DFT results

1. AlBNP (P3m1, trigonal), -1% strain applied along the [1-100] axis: DD-PBE0 calculated band gap 2.0 eV
2. SrMg3S4 (Cmmm): PBEsol on HSE06 bands with spin–orbit coupling electron mobility at 300 K (mean over directions) 84.89 cm²/(V s)
3. SbSI (C2/m, monoclinic): GLLB-SC calculated smallest direct gap 2.571 eV [experimental value: SbSI (phase not stated): smallest direct gap 2.03 eV (thermoabsorption)]
4. Sr2ZnCdO2S2 (Cm): r2SCAN meta-GGA hole mass (harmonic mean over directions) 0.584 m_e
5. AlOsMn (P4/nmm, tetragonal): N12-SX density of states within about 0.2 eV of the Fermi level 0.389 states/eV per atom
6. ordered TiPtSn0.5Si0.5 (P-4m2, tetragonal): PET-OMAD-S (machine-learned potential) shear modulus (Hill average) 64.47 GPa, Young's modulus (Hill average) 170.1 GPa, highest zone-centre vibration of the computed cell 346.1 cm⁻¹, energy of mixing from TiPtSn and TiPtSi in the F-43m structure 18.18 meV/atom, Poisson's ratio (Hill average) 0.319, longitudinal speed of sound in a polycrystal 4.990 km/s
7. CaAg2Ga (R-3m): PET-OMAD-S (machine-learned potential) lowest optical phonon at the zone centre (negative if imaginary) 35.46 cm⁻¹
8. InAu3 (Pm-3m, cubic): DFT-LDA volume 17 Å³ per atom [experimental value: InAu3 (Pmmn): volume 17.98 Å³/atom (diffraction)]
9. Cu4LaBa (P6/mmm, hexagonal): SG4 volume 22 Å³ per atom
10. TiAg2BeS4 (I-42m, tetragonal), -1% strain applied along the [100] axis: HSE06 hybrid DFT lowest optical phonon at the zone centre (negative if imaginary) 52.00 cm⁻¹
11. Tl2AsBi (I-42d, tetragonal): DFT-LDA volume 34 Å³ per atom
12. ordered TaGe0.25Si1.75 (P4mm, tetragonal): GGA-PBEsol resistivity at 300 K 10 μΩ cm